At the vdW-DF-cx level, KSbTeSe [P21/m] shows a formation energy from the elements of -0.58 eV atom⁻¹. According to r²SCAN+rVV10, Ir3BSb [P-1] has a formation energy from the elements of -0.13 eV atom⁻¹. At the DFT-r2SCAN level, La3Re3O11 [Pn-3] shows a formation energy from the elements of -2.64 eV atom⁻¹. At the DFT-r2SCAN level, LuOsPd [Imma] shows a formation energy from the elements of -0.50 eV atom⁻¹. According to DFT-r2SCAN, ordered MnNiGe0.5Si0.5 [Pmc21] has a formation energy from the elements of -0.42 eV atom⁻¹. According to DFT-r2SCAN, Ba5TbTe3 [Cm] has a formation energy from the elements of -1.22 eV atom⁻¹. According to DFT-r2SCAN, Er2Re4Mn3B6 [R-3m] has a formation energy from the elements of -0.45 eV atom⁻¹. At the DFT-r2SCAN level, Al3NbO6 [P21/c] shows a formation energy from the elements of -3.09 eV atom⁻¹. At the r²SCAN+rVV10 level, GeSe2 [C2/m] (non-spin-polarized) shows a formation energy from the elements of -0.28 eV atom⁻¹. Measurements on GeSe2 (P21/c) find a formation enthalpy of -102 kJ/mol (by combustion calorimetry in fluorine). At the DFT-r2SCAN level, Al2C [R-3m] (no spin) shows a formation energy from the elements of -0.03 eV atom⁻¹. According to DFT-r2SCAN, Cs2KAgO(NO3)F [P3] (no spin) has a formation energy from the elements of -1.32 eV atom⁻¹. According to DFT-r2SCAN, AlRhZrO5 [Pbca] has a formation energy from the elements of -2.66 eV atom⁻¹. At the DFT-HSE06 level, LiCuMn3Se4 [P-43m] shows a formation energy from the elements of -0.98 eV atom⁻¹. At the DFT-r2SCAN level, Hf2TiO6 [Pbcn] shows a formation energy from the elements of -3.62 eV atom⁻¹. According to DFT-r2SCAN, CaIrSb [Pnma] has a formation energy from the elements of -0.75 eV atom⁻¹. According to DFT-r2SCAN, AgAl3O5 [C2/m] has a formation energy from the elements of -2.72 eV atom⁻¹. According to DFT-r2SCAN, CaSiAs2S6 [P21/c] has a formation energy from the elements of -0.71 eV atom⁻¹. At the r²SCAN+U level, NiZr2O5 [Cmcm] shows a formation energy from the elements of -3.07 eV atom⁻¹. According to DFT-r2SCAN, Y2Ti2Si3 [Pnma] has a formation energy from the elements of -0.81 eV atom⁻¹. According to r²SCAN+rVV10, BiMo2O7 [P-1] has a formation energy from the elements of -1.96 eV atom⁻¹. At the DFT-r2SCAN level, CsBC2O6 [I-42d] shows a formation energy from the elements of -1.85 eV atom⁻¹. According to DFT-r2SCAN, BaZn2S3 [Pmmm] has a formation energy from the elements of -1.25 eV atom⁻¹. At the rev-vdW-DF2 level, HgTaF6 [P-1] shows a formation energy from the elements of -2.81 eV atom⁻¹. According to r²SCAN+rVV10, BiNbO4 [C2/c] has a formation energy from the elements of -2.34 eV atom⁻¹. At the r²SCAN+U level, Mg3Mn2O5 [R-3m] shows a formation energy from the elements of -2.60 eV atom⁻¹. At the r²SCAN+U level, TiIrF5 [P-1] shows a formation energy from the elements of -2.77 eV atom⁻¹. At the DFT-r2SCAN level, Y2CoTi2N5 [P-1] shows a formation energy from the elements of -1.55 eV atom⁻¹. According to DFT-r2SCAN, Ba2Ru2ZnSb4 [Cm] has a formation energy from the elements of -0.62 eV atom⁻¹. According to DFT-r2SCAN, BaCr5Fe3 [P4/nmm] has a formation energy from the elements of 0.29 eV atom⁻¹. At the DFT-r2SCAN level, Ta2PtSn3 [P-3m1] shows a formation energy from the elements of -0.19 eV atom⁻¹. At the r²SCAN+U level, TiV2O6 [Pbcn] shows a formation energy from the elements of -2.73 eV atom⁻¹. At the r²SCAN+U level, IrV2O5 [Cc] shows a formation energy from the elements of -1.95 eV atom⁻¹.